First-principles data

Compound, Symmetry, Case, experiment, Functional, Volume [Å³ per atom]
Nb2CN, Pmmm, -, -, MACE-MPA-0 (machine-learned potential), 11.2
ordered PbZr0.5Ti0.5O3, "Pmm2, orthorhombic", -, -, DFT-PBE, 14.5
ordered Ge0.2Sn0.8S0.4Te0.6, "I4mm, tetragonal", -, -, DFT-PBEsol, 27.5
HfW2Ge3Si3, "I4mm, tetragonal", -, -, optB88-vdW, 15.6
LiMnPO4, I-4, -, LiMnPO4 (Pnma): volume = 10.81 Å³/atom (diffraction), DFT-PBEsol, 12.4
GeSb2Se4, "I-4m2, tetragonal", -, -, DFT-PBE, 26.6
Hf2WSiC4, "P3m1, trigonal", -, -, DFT-r2SCAN, 13.7
Ba2BiTaO6, "R-3, rhombohedral", -2% biaxial strain in the (0001) plane, -, vdW-DF2, 16.8
Nb3AsP2, "C2, monoclinic", -, -, r²SCAN+rVV10, 16.4
LiYAgP2, "Pmmm, orthorhombic", -2% uniaxial strain along [010], -, DFT-PBEsol, 16.6
ordered Ba0.5Ca0.5TiO3, "Pmm2, orthorhombic", -, -, DFT-PBE, 13.2
Ca6SnO8, "Fm-3m, cubic", -, -, SevenNet-0 (machine-learned potential), 14.8
GeBi2Se2Te2, "I-4m2, tetragonal", -, -, WC, 30.7
ordered In4Ge0.5Si0.5O8, "P-1, triclinic", at 4 GPa, -, MACE-MPA-0+D3(BJ) (machine-learned potential), 12.6
cubic BaSnO3, Pm-3m, -, volume = 13.87 Å³/atom (diffraction), optB88-vdW, 14.7
TaWTe8, "P422, tetragonal", -1% uniaxial strain along [001], -, DFT-r2SCAN, 29.8